Calculated properties

- TiZr2S4Se2, atomically thin sheet: HSE06 computed direct band gap 1.264 eV
- Cs3AuSe (space group P63/mmc), on the lattice of Cs3AuS: PBEsol+D3 computed direct band gap 1.579 eV
- LiCuBr2 (space group P-4m2), +1.5% biaxial strain in the (001) plane, other dimensions held: GW (G₀W₀@PBE) computed direct band gap 3.091 eV
- monoclinic GeSi2O6 (space group C2, no. 5), +1% biaxial strain in the (001) plane, other dimensions held: HSE06@PBE computed direct band gap 6.647 eV
- HfPtS4, atomically thin sheet, +1.5% biaxial strain in its plane: HSE03 computed direct band gap 1.978 eV
- trigonal InGa3Se4 (space group P3m1, no. 156), -2% biaxial strain in the (0001) plane: HSE06+D3(BJ) computed direct band gap 1.856 eV
- tetragonal Al4AsSb3 (space group I-42m, no. 121), -2.4% biaxial strain in the (001) plane: PBE0@PBE computed direct band gap 2.288 eV
- trigonal MgZnSe2 (space group P3m1, no. 156): HSE06@PBE computed direct band gap 2.471 eV
- monoclinic SnGeS4 (space group P2/m, no. 10), +4.5% shear strain between [010] and [001]: LDA computed direct band gap 0.848 eV
- ZrPtGe (space group F-43m), at 4 GPa: PBEsol computed direct band gap 1.897 eV
- open-framework Si (Si24) (space group Cmcm): HSE06 computed direct band gap 1.141 eV [expt.: smallest direct gap = 1.51 eV (single crystal, optical absorption)]
- Ge2SSe, atomically thin sheet: HSE06@PBE computed direct band gap 1.823 eV
- SnGeSi2O8 (space group P1), -1.5% biaxial strain in the (001) plane: HSE06@PBE computed direct band gap 5.064 eV
- tetragonal SrZrO3 (space group P4mm, no. 99): r2SCAN+rVV10 computed direct band gap 4.220 eV
- FeAsS (space group P21/c), +6.75% shear strain between [100] and [010]: PBE computed direct band gap 0.879 eV [expt.: unstrained FeAsS (P21/c): band gap = 0.78 eV]
- Sn2STe, atomically thin sheet, +1% biaxial strain in its plane: HSE06@PBE computed direct band gap 0.889 eV
- tetragonal BaSrTi2O6 (space group P4/mmm, no. 123): optB88-vdW computed direct band gap 2.006 eV [expt.: BaSrTi2O6 (alloy, Pm-3m): smallest direct gap = 3.96 eV (film, optical transmittance)]
- cubic ScPb2TaO6: revPBE computed direct band gap 2.685 eV
- hexagonal Cs2Zn3N2Te (space group P6/mmm, no. 191): HSE06@PBE computed direct band gap 0.963 eV
- rhombohedral Rb2O6IBr (space group R3m, no. 160): LDA computed direct band gap 2.351 eV
- cubic Be4Se3S (space group P-43m, no. 215): PBE+D3(BJ) computed direct band gap 2.597 eV
- rhombohedral perovskite KNbO3, +2% uniaxial strain along [11-20]: GW (G₀W₀@LDA) computed direct band gap 4.447 eV
- trigonal B2AlP2As (space group P3m1, no. 156), -1.2% uniaxial strain along [0001]: PBE+D3 computed direct band gap 1.552 eV
- AlBNSb (space group P-6m2): PBE+D3 (remark: doubtful: the gap is so narrow that the bands may be crossed or inverted) computed direct band gap 0.336 eV